Computed values

Formula & Symmetry & System & experimental value & Method & Remark & Result \\
\hline
SrPbSn$_{2}$O$_{6}$ & P4/mmm & - & - & r2SCAN & doubtful: it includes the strain energy of another functional's geometry & ΔE$_{f}$ -2.1 eV atom⁻¹ \\
Mn$_{2}$FePt$_{3}$ & Cmmm & - & - & LDA & - & largest local spin magnetic moment μ$_{spin}$ 2.737 μB \\
ordered Ge$_{0.75}$Si$_{0.25}$O$_{2}$ & Pmm2 & - & - & r2SCAN & - & density 5.782 g/cm³; average nearest-neighbor distance 1.830 angstrom; unit-cell parameter a 6.159 angstrom; b-axis lattice constant 6.165 angstrom; cell parameter along the c axis 5.657 angstrom \\
ordered Hf$_{0.5}$Zr$_{0.5}$O$_{2}$ & I4$_{1}$/a & (001)-plane biaxial strain: +1% & - & r2SCAN & - & energy difference ΔE with respect to the unstrained lattice 3.819 meV per atom; half-trace of the in-plane stress tensor (compression negative) 5.828 GPa \\
Sr$_{2}$GaVN$_{4}$ & P4mm & - & - & r2SCAN & - & theoretical band gap 0.0 eV \\
AgP$_{2}$BiSe$_{6}$ & - & atomically thin sheet, +1.5% in-plane biaxial strain & - & PBE & doubtful & directional harmonic mean hole mass ⟨1/m$_{h}$*⟩⁻¹ 0.703 m0 \\
CuPbO2 & - & sheet & - & LDA & - & lowest q = 0 optical phonon frequency ν$_{opt}$ (minus sign if imaginary) 140.4 1/cm \\
Ti$_{4}$RuNi$_{3}$Si$_{4}$ & Pm & - & - & r2SCAN & - & V/N 13 Å^3/atom \\
PtCoNi$_{2}$Si$_{8}$ & R3m & P = 6 GPa & - & PBEsol & - & unit-cell parameter a 3.805 angstrom; cell parameter along the c axis 37.67 angstrom; density 6.288 g/cm³; average nearest-neighbor distance 2.288 angstrom; avg. NN distance at the Pt site (8 neighbors) 2.437 angstrom \\
SbF3 & Fm-3m & - & - & PET-OMAD-S (machine-learned potential) & without LO-TO splitting & ω$_{max}$(Γ) 353 1/cm \\
ordered CsAl$_{0.5}$Ga$_{0.5}$S$_{2}$ & C2 & +2.4% biaxial strain parallel to (001), zero out-of-plane strain & - & rev-vdW-DF2 & - & conduction-band effective mass 0.36 m0 \\
Hg2ZnS2Se & Imm2 & - & - & PET-OMat-S (machine-learned potential) & - & lowest q = 0 optical phonon frequency ν$_{opt}$ (minus sign if imaginary) 28.10 1/cm \\
TiNiSi & F-43m & -1.2% biaxial strain in the (110) plane & - & PBE & - & lowest q = 0 optical phonon frequency ν$_{opt}$ (minus sign if imaginary) 295.9 1/cm \\
TiPt$_{2}$S$_{2}$Se$_{4}$ & - & atomically thin sheet, uniaxially strained by -1% along a shortest lattice vector & - & PBEsol & - & theoretical direct gap E$_{g}$,dir 0.610 eV \\
MnGa2O4 & Fd-3m & - & ordered moment 3.6 μB (cubic, for Mn, 4.2 K) & WC & not the ground state & largest local spin magnetic moment μ$_{spin}$ 4.110 μB \\
InGaBiCl & P6$_{3}$mc & - & - & vdW-DF-cx & doubtful: the gap is so narrow that the bands may be crossed or inverted & theoretical band gap 0.1 eV \\
Pb3Si3WO12 & R3 & - & - & CHGNet 0.3.0 (machine-learned potential) & - & V/N 17 Å^3/atom \\
ordered Mg$_{0.5}$Zn$_{0.5}$S$_{0.75}$Se$_{0.25}$ & P3m1 & fixed Cd$_{2}$Zn$_{2}$S$_{3}$Se cell & - & PBEsol & - & C33 98.54 GPa; C44 18.90 GPa; Poisson's ratio (Voigt–Reuss–Hill average) 0.302; speed of sound (longitudinal, polycrystalline) 5.063 km/s; polycrystalline shear wave velocity 2.696 km/s; Debye temperature (elastic) 316.5 K \\
Na$_{4}$FeO$_{3}$ & Cc & FM state & - & PBEsol & - & theoretical band gap 0.5 eV \\
cubic titania & Fm$\bar{3}$m & - & TiO2 (tetragonal): density 4.26 g/cm³ (colourless tetragonal form) & PBEsol & - & density 4.865 g/cm³; average nearest-neighbor distance 2.069 angstrom; unit-cell parameter a 4.777 angstrom; shortest interatomic distance involving Ti 2.069 angstrom \\
TaSiC$_{2}$ & P3m1 & - & - & AM05 & - & ΔE$_{f}$ 0.0 eV atom⁻¹ \\
HfO2 & P42/nmc & -1.5% biaxial strain in the (001) plane & - & PBEsol & - & conduction-band effective mass 0.82 m0 \\
ordered GeS$_{0.25}$Se$_{0.25}$Te$_{0.5}$ & Pm & under +2.25% shear between [100] and [010] & - & rev-vdW-DF2 & - & average nearest-neighbor distance 2.624 angstrom; min. Ge–1NN distance 2.418 angstrom; d$_{max}$ from Ge to its first coordination shell 2.783 angstrom \\
AlBNAs & P$\bar{6}$m2 & (0001)-plane biaxial strain: +0.5% & - & PBE+D3(BJ) & - & conduction-band effective mass 0.25 m0 \\
orthorhombic lanthanum scandate & Pnma & (001)-plane biaxial strain: -1.2% & - & PBE & - & d$_{max}$ from La to its first coordination shell 2.890 angstrom; strain perpendicular to the (001) plane 0.954 % \\
zinc-blende indium(III) arsenide & - & (001)-plane biaxial strain: -1.5% & unstrained InAs (F-43m): highest zone-centre phonon 216.3 cm⁻¹ (Raman line scan) & GFN1-xTB (tight binding) & without LO-TO splitting & ω$_{max}$(Γ) 234 1/cm \\
Fe$_{2}$Rh$_{3}$In & P$\bar{3}$m1 & - & - & PET-OMat-S (machine-learned potential) & - & V/N 15 Å^3/atom \\
LaFeSi & I4$_{1}$md & - & - & PBE & - & theoretical band gap 0.0 eV \\
3R-tungsten disulphide & R3m & - & smallest direct gap 2.06 eV (3R, 77 K, A exciton transition energy, exciton binding not added) & LDA (VWN) & - & theoretical direct gap E$_{g}$,dir 1.903 eV \\
Li$_{2}$Mg$_{3}$As$_{2}$S & P4/mmm & - & - & PET-OMAD-S (machine-learned potential) & - & C44 23.26 GPa \\
wurtzite cadmium(II) sulfide & - & - & hole mass 0.8 m_e (wurtzite) & LDA & - & directional harmonic mean hole mass ⟨1/m$_{h}$*⟩⁻¹ 0.282 m0 \\
rock-salt lead(II) selenide & - & (001)-plane biaxial strain: -0.8% & unstrained PbSe (Fm-3m): volume 28.67 Å³/atom (298 K, diffraction) & GFN1-xTB (tight binding) & - & V/N 26 Å^3/atom \\